{"formula": "ReO2F", "sg": "P4/mmm", "xc": "r2SCAN+rVV10", "V/N [Å^3/atom]": 14.0}
{"formula": "Ti3Ta2Mo2Zn", "sg": "P4/mmm", "xc": "DFT-r2SCAN", "V/N [Å^3/atom]": 16.4}
{"formula": "UO3", "sg": "P6_3/mmc", "xc": "r2SCAN+D4", "V/N [Å^3/atom]": 12.7, "experimental value": "UO3 (Pm-3m): volume 18.06 Å³/atom (diffraction)"}
{"formula": "SrHI", "sg": "P4/nmm", "xc": "r2SCAN+rVV10", "V/N [Å^3/atom]": 25.9, "experimental value": "volume 26.91 Å³/atom (diffraction)"}
{"formula": "K2MgCl4", "sg": "P2_1", "xc": "DFT-r2SCAN", "V/N [Å^3/atom]": 30.2}
{"formula": "Ti2Si2SbTe", "sg": "P4mm", "xc": "DFT-r2SCAN", "V/N [Å^3/atom]": 18.1}
{"formula": "Ca4ZrTi3O12", "sg": "R3", "xc": "DFT-r2SCAN", "V/N [Å^3/atom]": 11.8}
{"formula": "laurionite-type Pb(OH)I", "xc": "r2SCAN+rVV10", "V/N [Å^3/atom]": 21.4, "experimental value": "volume 21.56 Å³/atom (diffraction)"}
{"formula": "Rb3Nb3O6(BO3)2", "sg": "P31m", "xc": "DFT-PBEsol", "V/N [Å^3/atom]": 13.5}
{"formula": "Ca3RhPt2Cd3", "sg": "P-62m", "xc": "DFT-r2SCAN", "V/N [Å^3/atom]": 21.7}
{"formula": "NaAu3S2", "sg": "R-3m", "xc": "DFT-r2SCAN", "V/N [Å^3/atom]": 26.3}
{"formula": "WBe2B2", "sg": "P-3m1", "xc": "DFT-r2SCAN", "V/N [Å^3/atom]": 9.1}
{"formula": "LiGaSiTe4", "sg": "I-4", "xc": "DFT-r2SCAN", "V/N [Å^3/atom]": 32.1}
{"formula": "Ag2Os3O9", "sg": "Im-3", "xc": "DFT-r2SCAN", "V/N [Å^3/atom]": 13.9}
{"formula": "Li2La2AsI5", "sg": "Cmmm", "xc": "r2SCAN+rVV10", "V/N [Å^3/atom]": 35.5}
{"formula": "Na3O", "sg": "P-3m1", "xc": "r2SCAN+rVV10", "V/N [Å^3/atom]": 22.0}
{"formula": "ZrGe", "sg": "Cmcm", "xc": "DFT-r2SCAN", "V/N [Å^3/atom]": 19.9}
{"formula": "K2HgO2", "sg": "I4/mmm", "xc": "r2SCAN+rVV10", "V/N [Å^3/atom]": 20.6, "experimental value": "volume 21.42 Å³/atom (diffraction)"}
{"formula": "CuGeSe2Br", "sg": "P2_1/m", "xc": "r2SCAN+D4", "V/N [Å^3/atom]": 25.4}
{"formula": "LiPdBe2", "sg": "Fm-3m", "xc": "DFT-r2SCAN", "V/N [Å^3/atom]": 10.7}
{"formula": "Zn3NbN4", "sg": "P-43m", "xc": "DFT-r2SCAN", "V/N [Å^3/atom]": 12.3}
{"formula": "Tl5O2", "sg": "R3m", "xc": "vdW-DF3-opt2", "V/N [Å^3/atom]": 23.9}
{"formula": "Be10P2Se7", "sg": "P3m1", "xc": "r2SCAN+rVV10", "V/N [Å^3/atom]": 16.0}
{"formula": "Ca5Au2Cd", "sg": "I4/mcm", "xc": "r2SCAN+rVV10", "V/N [Å^3/atom]": 28.8}
{"formula": "NbRh2B2", "sg": "Cc", "xc": "DFT-r2SCAN", "V/N [Å^3/atom]": 11.3}
{"formula": "CaLuNi2P2", "sg": "P6_3/mmc", "xc": "DFT-r2SCAN", "V/N [Å^3/atom]": 16.8}
{"formula": "YGaI", "sg": "R-3m", "xc": "r2SCAN+rVV10", "V/N [Å^3/atom]": 28.8}
{"formula": "NaCaP", "sg": "P4/nmm", "xc": "r2SCAN+rVV10", "V/N [Å^3/atom]": 22.7}
{"formula": "DyWN2", "sg": "C2/m", "xc": "DFT-r2SCAN", "V/N [Å^3/atom]": 12.0}
{"formula": "PbBi2Se4", "sg": "R3m", "xc": "r2SCAN+rVV10", "V/N [Å^3/atom]": 29.3}
{"formula": "Ce2SbON", "sg": "I-4m2", "xc": "DFT-r2SCAN", "V/N [Å^3/atom]": 20.1}
{"formula": "LiZnSi", "sg": "P6_3/mmc", "xc": "DFT-r2SCAN", "V/N [Å^3/atom]": 15.2}